Compound & Space group & Functional & Remark & Bulk over shear modulus & Longitudinal sound speed [km/s] & Transverse sound speed [km/s] & Mean sound speed [km/s] & Debye temperature [K] & Minimum lattice thermal conductivity [W/(m K)] & experimental value \\
\hline
monoclinic scandium carbodiimide & No. 12 & r2SCAN & - & 2.17 & 8.37 & 4.47 & 5.00 & 670 & 2.0 & - \\
C9H10EuNO12 & P-1 & r²SCAN+rVV10 & - & 2.19 & 4.41 & 2.35 & 2.63 & 365 & 1.1 & - \\
monoclinic La$_{4}$BiSbTe$_{2}$ & No. 10 & r²SCAN+rVV10 & metallic, and in good metals electrons carry most of the heat & 1.87 & 3.80 & 2.13 & 2.37 & 216 & 0.42 & - \\
ZnIn2SeS3 & P1 & r²SCAN+rVV10 & - & 1.97 & 3.88 & 2.14 & 2.38 & 244 & 0.54 & - \\
Ba4In3Sn & Pmm2 & r2SCAN & metallic, and in good metals electrons carry most of the heat & 1.77 & 2.95 & 1.67 & 1.86 & 160 & 0.29 & - \\
gudmundite (FeSbS) & - & r2SCAN & - & 1.22 & 6.17 & 3.86 & 4.25 & 497 & 1.2 & - \\
rhombohedral V$_{3}$Ru$_{4}$Si & No. 166 & r2SCAN & metallic, and in good metals electrons carry most of the heat & 2.17 & 6.80 & 3.63 & 4.06 & 513 & 1.4 & - \\
orthorhombic CaV$_{4}$O$_{10}$ & No. 25 & r²SCAN+U & - & 1.71 & 5.61 & 3.22 & 3.57 & 453 & 1.2 & - \\
SrLaMnO4 & Cmcm & r²SCAN+U & metallic, and in good metals electrons carry most of the heat & 2.10 & 6.27 & 3.38 & 3.78 & 472 & 1.3 & - \\
hexagonal SrPd$_{3}$Pt$_{2}$ & No. 191 & r2SCAN & metallic, and in good metals electrons carry most of the heat & 2.49 & 4.23 & 2.16 & 2.42 & 272 & 0.68 & - \\
hexagonal IrGe & No. 194 & r2SCAN & metallic, and in good metals electrons carry most of the heat & 2.64 & 4.78 & 2.40 & 2.69 & 317 & 0.83 & IrGe (orthorhombic MnP-type, Pnma): Debye temperature = 158 K (ceramic, calorimetric, low-temperature specific heat fit below 6 K) \\
orthorhombic CoTaS$_{4}$ & No. 31 & r²SCAN+rVV10 & - & 1.75 & 3.77 & 2.15 & 2.39 & 269 & 0.64 & - \\
triclinic Mn$_{13}$Fe$_{2}$ & No. 2 & r2SCAN & metallic, and in good metals electrons carry most of the heat & 1.40 & 5.05 & 3.05 & 3.38 & 416 & 1.1 & - \\
cubic Mn$_{2}$RuSi & No. 216 & r2SCAN & metallic, and in good metals electrons carry most of the heat & 2.58 & 5.40 & 2.73 & 3.06 & 390 & 1.1 & - \\
orthorhombic YFeAl & No. 74 & r2SCAN & metallic, and in good metals electrons carry most of the heat & 1.50 & 5.50 & 3.27 & 3.62 & 407 & 0.95 & - \\
orthorhombic Fe$_{2}$NiRuP$_{2}$ & No. 26 & r2SCAN & metallic, and in good metals electrons carry most of the heat & 2.38 & 6.49 & 3.37 & 3.77 & 499 & 1.5 & - \\